beta-BeO, +2% uniaxial strain along [110] by GLLB-SC => calculated E_g 10.84 eV [experiment: unstrained BeO (P63mc): band gap 10.6 eV]
CsBa2O6At (R-3, #148), on the lattice of RbBa2O6At by optB86b-vdW => calculated E_g 1.58 eV
TiNbGaC (P-3m1, #164) by r2SCAN => resistivity ρ at 300 K 31.8 μΩ-cm
VW2C2N (Amm2, #38) by r2SCAN => volume 9.8 Å^3/atom
NaMg2Cd2P3 (R-3m, #166) by LDA => volume 20.9 Å^3/atom
C49 HfGe2, +0.75% biaxial strain in the (001) plane by PET-MAD-S 1.6 (machine-learned potential) (remark: without LO-TO splitting) => highest optical phonon frequency at Γ 240 cm-1
antimonselite (Sb2Se3) by rVV10 => volume 28.9 Å^3/atom [experiment: volume 27.09 Å³/atom (diffraction)]
RuLiZn2 (Fm-3m, #225) by PBEsol (remark: doubtful) => average band velocity magnitude at E_F 5.112 10⁵ m/s